Ba1 Rh3 Zn2 (P6/mmm, hexagonal), biaxial ε$_∥$ = -2.4%, (0001) plane by HSE06 => calculated band gap 0.00 eV
Ni3Sb (Pm-3m) by vdW-DF-cx => elastic tensor component C$_{44}$ 82.21 GPa, ν (Hill average) 0.330, polycrystalline P-wave velocity 5.481 km/s, transverse elastic wave velocity in the polycrystal 2.762 km/s, θ$_D$ from the mean sound velocity 394.8 K
Co1 Ni3 Ru6 (P4mm, tetragonal), biaxial ε$_∥$ = -2.4%, (001) plane by PBEsol => unit cell dimension a 2.536 Å, unit-cell parameter c 18.57 Å, density 11.70 g/cm³, ⟨d$_{NN}$⟩ 2.535 Å, minimum first-shell coordination distance d$_{min}$ of Ni 2.536 Å, largest Ni–ligand distance in the first coordination shell 2.582 Å
Co1 Fe1 Pt5 (R3m, rhombohedral), uniaxial [0001] strain of +1.5% by BLYP => calculated band gap 0.00 eV
C$_{14}$H$_8$CuP$_6$O$_2$ (P$\bar{1}$, triclinic), P = 3 GPa by r²SCAN => electronic density of states near the Fermi level (within about 0.4 eV) 0.090 states/eV per atom
BaSrCaFeO6 (F-43m) by PBEsol => electronic density of states near the Fermi level (within about 0.2 eV) 0.384 states/eV per atom, spin polarization around the Fermi energy -90.29 %, Hill shear modulus 50.62 GPa, Hill Young's modulus E$_H$ 133.6 GPa, elastic tensor component C$_{11}$ 245.1 GPa, elastic tensor component C$_{12}$ 62.30 GPa
Hg1 O8 Si1 Zn5 (Immm, orthorhombic) by PBEsol => average volume per atom 10.8 A^3/atom
Ag9 Cu1 (P4/m, tetragonal) by AM05 (remark: doubtful: it includes the strain energy of another functional's geometry) => ΔE$_f$ 0.04 eV per atom
Ir6 Nb1 Ta1 (P$\bar{6}$m2, hexagonal), biaxial ε$_∥$ = +3%, (0001) plane by vdW-DF-C09 => calculated band gap 0.00 eV
LiIrNiGa (F-43m) by RPA@r2SCAN (remark: doubtful: it includes the strain energy of another functional's geometry) => ΔE$_f$ -0.37 eV per atom
Ag1 Zn1 Zr1 (P$\bar{6}$2m, hexagonal), [0001], [1$\bar{1}$00] shear strain component = +1.2% by BEEF-vdW => electronic density of states near the Fermi level (within about 0.2 eV) 0.856 states/eV per atom, E$_{strained}$ − E$_{unstrained}$ 0.271 meV atom⁻¹, τ$_{shear}$ 0.409 GPa
MoAl (Pmma) by PBEsol+DMFT => calculated band gap 0.00 eV
CsBH2F2 (P-4m2), Pmm2 order with 0% unlike pairs by HSE06 => energy relative to the Imm2 ordering -72.55 meV atom⁻¹
Fe1 Pt4 Zn1 (P4/mmm, tetragonal), under biaxial strain of -4.5% in the (001) plane, other dimensions fixed by HSE06 => calculated band gap 0.00 eV
I6 K1 Ta1 (C2/m, monoclinic) by r2SCAN+D3(BJ) => directionally averaged hole effective mass (harmonic mean) 1.309 m_e
hcp Cd, P = 4.5 GPa by optB88-vdW => lowest optical phonon frequency at Γ (imaginary shown as negative) 51.45 1/cm
Cd1 H6 Si1 (R$\bar{3}$, rhombohedral) by PBEsol (remark: without LO-TO splitting) => highest optical phonon frequency at Γ 1850 1/cm
antifluorite K$_2$ReCl$_6$ (Fm$\bar{3}$m, cubic) by r²SCAN (remark: not the ground state) => average volume per atom 26.5 A^3/atom; vs expt.: volume = 26.64 Å³/atom (diffraction)
Ga7 N2 P5 (I$\bar{4}$m2, tetragonal) by PBEsol => energy at which optical absorption first reaches 10 per micrometre 1.972 eV, R at 589 nm 33.18 %, RI at 589 nm 3.619, optical extinction coefficient at a wavelength of 589 nm 0.574, RI at 193 nm 1.621, optical extinction coefficient at a wavelength of 193 nm 2.709
N3 Zr4 (R3m, rhombohedral) by r²SCAN => unit cell dimension a 3.237 Å, unit-cell parameter c 32.09 Å, density 6.963 g/cm³, ⟨d$_{NN}$⟩ 2.273 Å, minimum first-shell coordination distance d$_{min}$ of Zr 2.245 Å, largest Zr–ligand distance in the first coordination shell 2.347 Å
TaW7 (C2/m) by r²SCAN => unit cell dimension a 5.511 Å, cell parameter along the b axis 9.003 Å, unit-cell parameter c 5.277 Å, density 18.91 g/cm³, ⟨d$_{NN}$⟩ 2.747 Å, conventional unit-cell parameter β 99.97 deg
Cr3 Fe1 (Cmcm, orthorhombic) by PBEsol+DMFT => calculated band gap 0.00 eV
Fe8 Pt1 (I4/mmm, tetragonal), without spin polarization by PBEsol => electronic density of states near the Fermi level (within about 0.2 eV) 1.604 states/eV per atom, E − E$_{FM}$ (reference started ferromagnetic) 76.12 meV per Fe atom
Cd1 O3 V1 (I4/mcm, tetragonal) by r²SCAN => average volume per atom 10.6 A^3/atom; vs expt.: Cd1 O3 V1 (Pnma): volume = 13.39 Å³/atom (diffraction)